Calculated properties

Compound, Space group, Case, Theory, Result, measured
Li2Ag4O3, P-3m1, -, DFT-PBEsol, formation energy -0.5 eV per atom, -
CdPTe3, C2/m, -, PBE+D3(BJ), lattice constant a 6.980 Å; lattice constant b 12.10 Å; lattice constant c 7.432 Å; density 5.841 g/cm³; mean distance to the nearest neighbour 2.534 Å; β of the conventional cell 107.6 °, -
CSi2, P-3m1, -, MACE-MPA-0 (machine-learned potential), volume 13 Å³ per atom, -
RuPdNiSi6, P3m1, -, PW91, formation energy -0.3 eV per atom, -
ZrSnS3Se, P3m1, at 4.5 GPa, GW (G₀W₀@PBE), calculated smallest direct gap 1.854 eV, -
Pt4AuCuSn2, Amm2, -, PET-OMat-S (machine-learned potential), formation energy -0.3 eV per atom, -
YSc2N3, P-3m1, at 12 GPa, PET-OMAD-S (machine-learned potential), volume 11 Å³ per atom, -
NiAs2O6, P-31m, -, DFT-PBE, largest spin moment on one atom 1.649 μB, "ordered moment 2.11 μB (for Ni, neutron powder diffraction)"
Tl3AsSe3, R3m, -, GW (G₀W₀@PBE), calculated band gap 1.2 eV, band gap 1.3 eV
cubic ZnS, -, -, HSE06@PBE, calculated smallest direct gap 3.412 eV, "band gap 3.6 eV (sphalerite, at Γ)"
ScPbPI2, P-6m2, -, DFT-r2SCAN, mean electron effective mass 0.90 electron masses, -
ZnCdPbO3, P4mm, -, DFT-r2SCAN, density of states within about 0.4 eV of the Fermi level 0.044 states/eV per atom, -